| crystal | symmetry | case | expt. | functional | remark | result |
|---|---|---|---|---|---|---|
| sphalerite (ZnS) | - | (110)-oriented surface, 3.8 Å thick layer | electron affinity = 3.8 eV ((110) face, photoemission ionisation energy minus band gap) | r²SCAN+rVV10 | - | EA 3.03 eV |
| trigonal Al3NPAs (11-20) | P3m1, #156 | 7.3 Å thick layer | - | DFT-r2SCAN | - | surface energy per unit area 0.42 J/m2 |
| Li2CO3 | C2/m | - | Li2CO3 (C2/c): formation enthalpy = -289.7 kcal/mol, or -2.094 eV/atom (298 K) | DFT-PBE | doubtful: it includes the strain energy of another functional's geometry | E_form -1.80 eV atom⁻¹ |
| TaNb3N4 | Imm2 | Bi substituting for Nb (site 2 of 2), 16.7% Bi | - | DFT-PBEsol | doubtful: the average over energy may be far from the value at the Fermi level itself, and can even change the other way | DOS near EF (about ±0.4 eV) 0.248 states/eV per atom |
| CuPt-ordered InAlP2 | R3m | (11-20) surface, 6.1 Å film | - | PBE+D3 | - | EA 4.70 eV |
| wurtzite ZnO | P63mc | (10-10) surface, 8.4 Å film | - | DFT-PBEsol | - | surface energy per unit area 0.99 J/m2 |
| orthorhombic NbMo5 (010) | Cmmm, #65 | 6.7 Å thick layer | - | DFT-PBEsol | - | surface energy per unit area 3.10 J/m2 |
| VNbC2 | P4/mmm | (110) surface, 4.4 Å film | - | SevenNet-0 (machine-learned potential) | - | surface energy per unit area 1.18 J/m2 |
| hexagonal LaMn2Li3 | P6/mmm, #191 | Lu at the La position, 1 out of 6 | - | DFT-PBEsol | - | substitutional energy 0.25 eV |
| ordered W0.5Mo0.5GeSi | - | (100)-oriented slab, ~8 Å thick, indexed on the ordered crystal's axes, outermost Ge replaced by Hf | - | DFT-PBEsol | - | calculated band gap 0.00 eV |
| L11 CoPt (11-20) | - | 6.7 Å thick layer | - | CHGNet 0.3.0 (machine-learned potential) | - | surface energy per unit area 1.36 J/m2 |
| tetragonal TaAs | I41md, #109 | Sb at the As position, 1 out of 18 | - | DFT-PBEsol | - | substitutional energy 1.61 eV |
| hexagonal LaPt5 | P6/mmm, #191 | - | volume = 18.42 Å³/atom (diffraction) | DFT-PBEsol | - | average volume per atom 18.4 Å³ per atom |
| Ti2SiGe | P2/m | (110) surface, 4.5 Å film | - | DFT-r2SCAN | doubtful: it includes the strain energy of another functional's geometry | surface energy per unit area 1.27 J/m2 |
| monoclinic ordered W0.5Mo0.5Si2 (100) | C2/m, #12 | 15.7 Å thick layer | - | DFT-PBEsol | - | DOS near EF (about ±0.2 eV) 0.309 states/eV per atom |
| β-NaS | P63/mmc | neutral S vacancy, 32-atom cell, Na-rich | - | r²SCAN+D3(BJ) | doubtful: it includes the strain energy of another functional's geometry | ΔEf -1.08 eV |
| Pb3S2Se | P-3m1 | - | - | MACE-MPA-0 (machine-learned potential) | - | shear modulus (VRH average) 23.51 GPa; VRH Young's modulus 60.52 GPa; elastic tensor component C11 76.80 GPa; elastic tensor component C12 27.72 GPa; elastic tensor component C13 37.37 GPa; elastic tensor component C33 68.30 GPa |
| CaZrCo4Si4 | C2/m | (010) surface, 7.6 Å film | - | DFT-PBEsol | - | vacuum work function 4.33 eV |
| trigonal In2Al4NAs5 | P3m1, #156 | neutral vacant As site (site 2 of 5), calculated in a cell of 36 atoms | - | DFT-PBE | doubtful | M_tot per cell 0.124 μ_B; largest on-site spin moment 0.034 μ_B |
| CsRbLa2Si8 | C2 | - | - | DFT-r2SCAN | - | DOS near EF (about ±0.4 eV) 0.228 states/eV per atom |
| TaWS4 | P-6m2 | - | - | r²SCAN+D3(BJ) | - | E_form -1.10 eV atom⁻¹ |
| HfZrTiN3 | Fmm2 | - | - | DFT-r2SCAN | - | average volume per atom 11.2 Å³ per atom |
| tetragonal ordered SrHf0.5Zr0.5O3 | P4/mmm, #123 | - | - | DFT-PBEsol | - | B0 170 GPa |
| NaCl-type LiI (001) | - | 5.9 Å thick layer | LiI (Fm-3m): electron affinity = 1.4 eV | HSE06@PBE | - | EA 1.56 eV |